| Formula | Space group | System | Method | Remark | Result | experimental value |
|---|---|---|---|---|---|---|
| AlGa3InN5 | R3m | - | r2SCAN | without LO-TO splitting | ω_max(Γ) 786 1/cm | - |
| Mn4NiCo3 | Im-3m | - | HSE06 | - | total magnetic moment per atom 2.53 μB/atom | - |
| ZnFe6Ge | P4/mmm | ε_biax = +1.6% in the (001) plane | PBEsol+SOC | - | total magnetic moment per atom 1.75 μB/atom | - |
| AlInPSb | Pmc21 | - | r2SCAN | - | directionally averaged hole effective mass (harmonic mean) 0.287 mₑ | - |
| AlCu2Pt | I-4m2 | - | MACE-MPA-0 (machine-learned potential) | - | ΔH_f -0.49 eV atom⁻¹ | - |
| Li4PoTe | P4/mmm | - | PET-MAD-S 1.6 (machine-learned potential) | - | energy relative to the composition-weighted average of Li2Po and Li2Te in their Fm-3m forms 2.076 meV per atom | - |
| Ga2AgTa | P4/mmm | - | optB86b-vdW | - | average volume per atom 16.1 A^3/atom | - |
| Rh2TiHfBa2As4 | C222 | - | PBEsol | - | N(E) within ~0.2 eV of E_F 0.433 states/eV per atom; Hill-averaged shear modulus G_H 28.97 GPa; Young's modulus (Voigt–Reuss–Hill average) 77.06 GPa; ν_VRH 0.330; longitudinal sound velocity v_l (polycrystalline) 3.879 km/s; shear sound speed (polycrystalline) 1.954 km/s | - |
| La2O3 | Pbcn | - | PBEsol | - | average volume per atom 16.8 A^3/atom | La2O3 (Ia-3): volume = 18.62 Å³/atom (diffraction) |
| TiNbC2 | R3m | - | PBEsol | - | N(E) within ~0.2 eV of E_F 0.467 states/eV per atom; avg. Fermi velocity v_F 3.264 10⁵ m/s | - |
| CsRbIn2O4 | I-4 | - | r²SCAN+D4 | - | ΔH_f -1.70 eV atom⁻¹ | - |
| BiScSe2Cl2 | Cm | - | LDA | - | calculated band gap 1.82 eV | - |
| 3R-MoS2 | - | uniaxially strained by +1.5% along [11-20] | rev-vdW-DF2 | - | calculated band gap 0.84 eV | - |
| HfCdO3 | R-3 | ε_biax = +2.4% in the (10-10) plane | HSE06 | - | calculated minimum direct band gap 4.479 eV; elastic strain energy 9.472 meV per atom; direction-averaged in-plane stress σ_ip (positive for tension) 4.557 GPa | - |
| MgZnTe2 | P-4m2 | -2.25% biaxial strain in the (001) plane, other dimensions held | r2SCAN | - | calculated minimum direct band gap 2.409 eV | - |
| AlPd2Mg2 | Immm | uniaxially strained by +1% along [001] | PBEsol | - | average volume per atom 17.3 A^3/atom | - |
| GaIn2Sb3 | I-4m2 | - | PET-OMAD-S (machine-learned potential) | - | Hill-averaged shear modulus G_H 22.13 GPa; Young's modulus (Voigt–Reuss–Hill average) 56.93 GPa; elastic stiffness coefficient c11 78.04 GPa; elastic stiffness coefficient c12 21.06 GPa; elastic stiffness coefficient c13 34.81 GPa; elastic stiffness coefficient c33 61.46 GPa | - |
| rutile SnO2 | P42/mnm | -3% uniaxial strain along [001] | DD-RSH-CAM | - | calculated minimum direct band gap 4.281 eV | unstrained SnO2 (P42/mnm): band gap = 3.6 eV (300 K, optical) |
| Nb2V3Al | R-3m | +1.2% biaxial strain in the (11-20) plane | PET-OMAD-S (machine-learned potential) | - | elastic strain energy 2.714 meV per atom; direction-averaged in-plane stress σ_ip (positive for tension) 2.414 GPa | - |
| CsNa2As | R-3m | - | SCAN0 | - | calculated minimum direct band gap 1.428 eV | - |
| Cu2SiS3 | Cmc21 | ε_biax = -1% in the (001) plane | PBE0-1/3 | - | calculated minimum direct band gap 4.076 eV; elastic strain energy 1.794 meV per atom; direction-averaged in-plane stress σ_ip (positive for tension) -1.621 GPa | unstrained Cu2SiS3 (Cc): band gap = 2.56 eV (powder) |
| Pd2Mo | I4/mmm | in the unit cell of TaPd2 | SCAN | - | N(E) within ~0.2 eV of E_F 0.885 states/eV per atom; avg. Fermi velocity v_F 1.952 10⁵ m/s | - |
| CdIrSr2 | Cm | - | PBEsol | - | bulk modulus 25 GPa | - |
| Sc5LaO9 | Cm | - | r2SCAN | without LO-TO splitting | ω_max(Γ) 675 1/cm | - |